Simulation summary

With r2SCAN, we obtain for GaAlPSb (R3m) (remark: without LO-TO splitting) a top optical phonon of 379 cm-1.
With PET-OMat-S (machine-learned potential), we obtain for MoSiC$_2$ (No. 156) ([0001] axis strained uniaxially by +1.5%) (remark: without LO-TO splitting) a top optical phonon of 792 cm-1.
With PBE, we obtain for SrGeO$_3$ (No. 155) (under 10 GPa) (remark: without LO-TO splitting) a top optical phonon of 770 cm-1.
Calculations on Al2PAs (R3m) (-2.4% biaxial strain in the (0001) plane) with PBEsol (remark: without LO-TO splitting) yield a top optical phonon of 434 cm-1.
Calculations on Cd$_4$HgTe$_5$ (No. 44) with Stillinger-Weber (force field) (remark: without LO-TO splitting) yield a top optical phonon of 202 cm-1.
Calculations on Ga$_3$AlP$_3$Sb (No. 156) with GFN1-xTB (tight binding) (remark: without LO-TO splitting) yield a top optical phonon of 442 cm-1.
Calculations on GeCPb$_6$ (No. 8) with PET-OMat-S (machine-learned potential) (remark: without LO-TO splitting) yield a top optical phonon of 626 cm-1.
With PBEsol, we obtain for w-BN (P63mc) (+2% uniaxial strain along [11-20]) (remark: without LO-TO splitting) a top optical phonon of 1107 cm-1. Experiment gives unstrained BN (hexagonal, AA' stacking, P63/mmc) a highest zone-centre phonon of 1366 cm⁻¹ (Raman spectroscopy).
Calculations on InAlAsBi (R3m) (on the lattice of InAlAsSb) with SevenNet-l3i5 (machine-learned potential) (remark: without LO-TO splitting) yield a top optical phonon of 324 cm-1.
Calculations on Mo$_2$VN$_3$ (No. 174) with PET-OMat-S (machine-learned potential) (remark: without LO-TO splitting) yield a top optical phonon of 647 cm-1.
Calculations on GaN (No. 187) with vdW-DF2 (remark: doubtful: it relaxed to a cell whose proportions differ from the given one's by over 8%; without LO-TO splitting) yield a top optical phonon of 663 cm-1. In experiments on GaN (F-43m), the highest zone-centre phonon is 552 cm⁻¹.
With r2SCAN, we obtain for HgZnSSe (No. 160) (remark: without LO-TO splitting) a top optical phonon of 271 cm-1.
Calculations on GaAlAsSb (Pmm2) with PET-OMat-S (machine-learned potential) (remark: without LO-TO splitting) yield a top optical phonon of 330 cm-1.
Calculations on Zr$_3$NbO$_8$ (No. 47) with SevenNet-l3i5 (machine-learned potential) (remark: without LO-TO splitting) yield a top optical phonon of 619 cm-1.
Calculations on Li3Mg (Fm-3m) with PBE+D3 (remark: doubtful; without LO-TO splitting) yield a top optical phonon of 349 cm-1.
With MACE-MPA-0 (machine-learned potential), we obtain for double perovskite ScPb$_2$SbO$_6$ (remark: without LO-TO splitting) a top optical phonon of 747 cm-1.
With PBE, we obtain for ZrO$_2$ (No. 137) ((110) biaxial strain, ε = -3.6%) (remark: without LO-TO splitting) a top optical phonon of 673 cm-1. In experiments on unstrained ZrO2 (tetragonal, P42/nmc), the highest zone-centre phonon is 648 cm⁻¹ (powder, Raman spectroscopy).
With PET-OMAD-S (machine-learned potential), we obtain for an ultrathin sheet of ZrCl (+1.6% in-plane biaxial strain) (remark: without LO-TO splitting) a top optical phonon of 297 cm-1.
With MEAM (force field), we obtain for hcp Mg (P63/mmc) (at 8 GPa) (remark: without LO-TO splitting) a top optical phonon of 324 cm-1. Measurements on Mg (hcp, P63/mmc) at ambient pressure find a highest zone-centre phonon of 7.23 THz (290 K, Γ3+ mode, from force-constant fit to measured phonon data).
Calculations on RbLuAsI (No. 160) (under 1 GPa) with PBEsol (remark: without LO-TO splitting) yield a top optical phonon of 175 cm-1.
With SevenNet-0 (machine-learned potential), we obtain for RuAu$_4$ (No. 166) (remark: without LO-TO splitting) a top optical phonon of 281 cm-1.
With EAM (force field), we obtain for CoPt$_3$Ni$_2$ (No. 12) (remark: without LO-TO splitting) a top optical phonon of 254 cm-1.
Calculations on 4H-CdTe with PBEsol (remark: without LO-TO splitting) yield a top optical phonon of 158 cm-1. When CdTe (F-43m) is measured, the highest zone-centre phonon is 141 cm⁻¹ (Raman scattering).
Calculations on La$_2$ScAlO$_6$ (No. 123) with MACE-MPA-0 (machine-learned potential) (remark: without LO-TO splitting) yield a top optical phonon of 711 cm-1.